At the hybrid DFT (HSE06) level, ordered Rb$_{0.25}$Na$_{0.75}$O$_{2}$ [I4/mmm] shows a calculated direct gap E$_{g}$^dir of 1.20 eV. According to hybrid DFT (HSE06), IrSnFeO$_{6}$ [P-31c] has a calculated direct gap E$_{g}$^dir of 0.88 eV. At the hybrid DFT (HSE06) level, CdAg$_{2}$Cl$_{4}$ [I-42m] shows a calculated direct gap E$_{g}$^dir of 3.23 eV and a calculated electronic band gap E$_{g}$ with SOC included of 3.18 eV. According to hybrid DFT (HSE06), PaNa$_{2}$Cl$_{6}$ [P4$_{2}$/mnm] has a calculated direct gap E$_{g}$^dir of 3.47 eV. At the hybrid DFT (HSE06) level, ZnSr$_{2}$TeO$_{6}$ [C2/m] shows a calculated direct gap E$_{g}$^dir of 3.46 eV, a calculated electronic band gap E$_{g}$ with SOC included of 3.47 eV and a calculated smallest direct gap including spin–orbit coupling (SOC) of 3.47 eV. As measured, it has a band gap of 4.14 eV (powder, 298 K, diffuse reflectance). According to hybrid DFT (HSE06), IrKRb₂H₆ [#225] has a calculated direct gap E$_{g}$^dir of 4.40 eV, a calculated electronic band gap E$_{g}$ with SOC included of 3.98 eV and a calculated smallest direct gap including spin–orbit coupling (SOC) of 4.04 eV. According to hybrid DFT (HSE06), BiKGeTe$_{3}$ [P3m1] has a calculated direct gap E$_{g}$^dir of 1.65 eV, a calculated electronic band gap E$_{g}$ with SOC included of 0.52 eV and a calculated smallest direct gap including spin–orbit coupling (SOC) of 0.85 eV. At the hybrid DFT (HSE06) level, AlNa$_{5}$S$_{4}$ [P2$_{1}$/m] shows a calculated direct gap E$_{g}$^dir of 3.84 eV and a calculated electronic band gap E$_{g}$ with SOC included of 3.82 eV. At the hybrid DFT (HSE06) level, Na$_{2}$GeSe$_{3}$ [P2$_{1}$/c] shows a calculated direct gap E$_{g}$^dir of 2.68 eV and a calculated electronic band gap E$_{g}$ with SOC included of 2.64 eV. Measurements on it find a band gap of 2.6 eV (absorption edge in optical transmission). According to r²SCAN+U, VScNaCl$_{6}$ [P-31c] has a calculated direct gap E$_{g}$^dir of 2.29 eV. According to hybrid DFT (HSE06), PbRb [I4$_{1}$/acd] has a calculated direct gap E$_{g}$^dir of 1.02 eV, a calculated electronic band gap E$_{g}$ with SOC included of 0.80 eV and a calculated smallest direct gap including spin–orbit coupling (SOC) of 0.94 eV. At the hybrid DFT (HSE06) level, thortveitite-type copper diarsenate shows a calculated direct gap E$_{g}$^dir of 3.68 eV. According to hybrid DFT (HSE06), USrCsCl$_{6}$ [P-31c] has a calculated direct gap E$_{g}$^dir of 3.31 eV. At the hybrid DFT (HSE06) level, TiGa$_{2}$BaO$_{6}$ [C2/c] shows a calculated direct gap E$_{g}$^dir of 4.90 eV and a calculated electronic band gap E$_{g}$ with SOC included of 4.78 eV. According to hybrid DFT (HSE06), VPu$_{3}$Rb$_{2}$O$_{12}$ [P1] has a calculated direct gap E$_{g}$^dir of 2.67 eV. At the hybrid DFT (HSE06) level, NpAu$_{2}$Cs$_{2}$Te$_{4}$ [C2/m] shows a calculated direct gap E$_{g}$^dir of 1.05 eV. According to hybrid DFT (HSE06), TiIn$_{2}$FeO$_{6}$ [P1] has a calculated direct gap E$_{g}$^dir of 1.87 eV. At the hybrid DFT (HSE06) level, AgLi$_{3}$Se$_{2}$ [Ibam] shows a calculated direct gap E$_{g}$^dir of 3.15 eV and a calculated electronic band gap E$_{g}$ with SOC included of 3.14 eV. At the hybrid DFT (HSE06) level, BaSO$_{4}$ (barium sulphate) [I4$_{1}$/amd] shows a calculated direct gap E$_{g}$^dir of 7.74 eV and a calculated electronic band gap E$_{g}$ with SOC included of 7.74 eV. At the r²SCAN+rVV10 level, Cs3HI2 [P-3m1] shows a calculated direct gap E$_{g}$^dir of 3.52 eV and a calculated electronic band gap E$_{g}$ with SOC included of 3.38 eV. According to DFT (r2SCAN), CdCs$_{4}$F$_{6}$ [R-3c] has a calculated direct gap E$_{g}$^dir of 5.54 eV. At the hybrid DFT (HSE06) level, TiMgN$_{2}$ [R-3m] shows a calculated direct gap E$_{g}$^dir of 2.56 eV and a calculated electronic band gap E$_{g}$ with SOC included of 1.28 eV. According to hybrid DFT (HSE06), Ba2EuI6 [P-62m] has a calculated direct gap E$_{g}$^dir of 2.84 eV and a calculated electronic band gap E$_{g}$ with SOC included of 2.50 eV. At the hybrid DFT (HSE06) level, SrNbF7 [P21/m] shows a calculated direct gap E$_{g}$^dir of 6.96 eV and a calculated electronic band gap E$_{g}$ with SOC included of 6.88 eV.